Formula & Space group & System & Method & Remark & Calculated band gap [eV] & experimental value \\
\hline
Mn6Pt5Ni & Pmmm & - & GGA-PBEsol & - & 0.00 & - \\
In$_3$P$_2$As & P3m1 & - & GGA-PBE & doubtful: the gap is so narrow that the bands may be crossed or inverted & 0.04 & - \\
ZrSe$_2$ & P-3m1 & - & HSE & doubtful: the step to a band edge, which was taken from another method's bands, may not hold here & 0.63 & band gap 1.18 eV \\
VMo$_2$WTe$_8$ & Pm & - & rev-vdW-DF2 & - & 0.00 & - \\
TiZrZn$_2$O$_6$ & C2/m & +2% equibiaxial strain in (001) & DFT-LDA & - & 2.20 & - \\
ordered Ta$_{0.5}$Nb$_{0.5}$C & R-3m & -1.5% equibiaxial strain in (0001) & DFT-LDA & - & 0.00 & - \\
Hf$_2$SnSiO$_8$ & Pm & - & HSE06@PBE & - & 4.69 & - \\
VAlO3 & R-3 & -1.5% biaxial strain in the (0001) plane & revPBE & - & 0.00 & - \\
PbSnCSe & R3m & at 2 GPa & HSE & - & 0.65 & - \\
Ta2O5 & Cmmm & +2.25% biaxial strain in the (001) plane & r2SCAN0 & - & 4.59 & unstrained Ta2O5 (Amm2): band gap 4.0 eV (powder, diffuse reflectance) \\
InN & - & - & HSE & - & 0.75 & band gap 0.7 eV (photoluminescence) \\
InCo$_4$Fe$_2$Si & R-3m & - & WC & - & 0.00 & - \\